First-principles data

wurtzite CuCl, +0.8% [1-100] uniaxial strain / PBE / lowest zone-center optical phonon frequency (negative if imaginary) 35.20 1/cm
Na<sub>2</sub>MnGeS<sub>4</sub> (space group I-42m), (110) biaxial strain, ε = -2.4% / PBEsol / maximum spin magnetic moment on a single atom 4.031 Bohr magnetons / energy relative to the unstrained structure 6.362 meV/atom / average in-plane normal stress (+ tensile, − compressive) -2.049 GPa
ZrHf3O8 (space group C222) / MACE-MPA-0 (machine-learned potential) / heat of formation -3.67 eV/atom
MgCo<sub>6</sub>Ge<sub>3</sub>Si<sub>3</sub> (space group P-6m2), pressurized to 1.5 GPa / PET-OMAD-S (machine-learned potential) / volume per atom 12.0 Å³/atom
BiTiO<sub>3</sub> (space group Pm-3m), pressurized to 4 GPa / PBEsol / unit cell dimension a 3.896 Å / density 8.560 g cm⁻³ / mean distance to the closest neighbouring atom 2.109 Å
ScTe<sub>2</sub>Sb<sub>3</sub>Se (space group R3m), (10-10) biaxial strain, ε = -2% / PET-OMat-S (machine-learned potential) / volume per atom 28.9 Å³/atom
ZnScGaO4 (space group R3m) / PBEsol / m<sub>e</sub>* 0.33 m_0
PtBi<sub>2</sub> (space group P31m), (0001) biaxial strain, ε = -4.5% / r2SCAN / strain along the (0001) plane normal 6.222 %
SrAl<sub>4</sub> (space group I4/mmm), (100) biaxial strain, ε = -0.8% / PET-MAD-S 1.6 (machine-learned potential) (remark: without LO-TO splitting) / highest Γ-point phonon frequency 366 1/cm
GaAl<sub>3</sub>N<sub>4</sub> (space group Cm), ordered Cm structure / PBEsol / theoretical energy gap 3.46 eV [experimental value: Al0.75Ga0.25N (alloy, wurtzite, P63mc): band gap 5.25 eV (film, 300 K, deep-UV photoluminescence)]
Ta<sub>3</sub>TiP<sub>4</sub> (space group Pm-3m) / PET-OMat-S (machine-learned potential) / lowest zone-center optical phonon frequency (negative if imaginary) -125.6 1/cm
Mg<sub>3</sub>ZnS<sub>4</sub> (space group C2/m), (010) biaxial strain, ε = -1.2% / HSE06@PBE / theoretical energy gap 2.74 eV
BaReH<sub>9</sub> (space group P6<sub>3</sub>/mmc) / PET-OMat-S+D3(BJ) (machine-learned potential) / volume per atom 10.0 Å³/atom
HfScAuGa (space group F-43m), using the LuScAuGa cell parameters / PBEsol / near-Fermi-level density of states (DOS, window half-width ≈ 0.2 eV) 1.279 states/eV per atom / mean carrier speed at the Fermi energy 2.051 10⁵ m/s
HfVTiO<sub>6</sub> (space group P3m1), pressurized to 5 GPa / LDA / near-Fermi-level density of states (DOS, window half-width ≈ 0.2 eV) 0.300 states/eV per atom / spin polarisation in the vicinity of the Fermi level 99.99 % / maximum spin magnetic moment on a single atom 0.986 Bohr magnetons
PtPdNi<sub>2</sub>Si<sub>4</sub> (space group Pm) / PET-OMat-S (machine-learned potential) / volume per atom 13.7 Å³/atom
In<sub>3</sub>GaSe<sub>3</sub>S (space group P3m1), pressurized to 8 GPa / HSE06@PBE / theoretical minimum direct energy gap 1.575 eV
CaZn<sub>2</sub>Ga<sub>2</sub> (space group P4/nmm) / PBEsol / near-Fermi-level density of states (DOS, window half-width ≈ 0.2 eV) 0.322 states/eV per atom
SbFeO3 (space group R3m), +1.5% uniaxial strain along [0001] / r2SCAN / m<sub>e</sub>* 2.91 m_0
TiMoN (space group C2) / SevenNet-l3i5 (machine-learned potential) / volume per atom 12.1 Å³/atom
TaWC (space group P3m1), using the HfWC cell parameters / r2SCAN / near-Fermi-level density of states (DOS, window half-width ≈ 0.2 eV) 0.355 states/eV per atom / mean carrier speed at the Fermi energy 6.711 10⁵ m/s
NiPt (space group P-3m1) / PBEsol / Drude plasma energy ħω_p along the c axis 5.756 eV / mean ρ<sub>0</sub> × λ over crystal directions 5.322 10⁻¹⁶ Ω m² / resistivity–mean free path product in the basal plane 5.184 10⁻¹⁶ Ω m² / ρλ along the c-axis 5.622 10⁻¹⁶ Ω m²
HfZr<sub>2</sub>Ti<sub>2</sub>N<sub>5</sub> (space group R3m), (0001) biaxial strain, ε = +1.5% / MACE-MPA-0 (machine-learned potential) / volume per atom 11.3 Å³/atom
Ni<sub>3</sub>Pd<sub>3</sub>InSn (space group Pmm2) / LAK / near-Fermi-level density of states (DOS, window half-width ≈ 0.2 eV) 0.538 states/eV per atom / spin polarisation in the vicinity of the Fermi level -36.15 % / maximum spin magnetic moment on a single atom 1.100 Bohr magnetons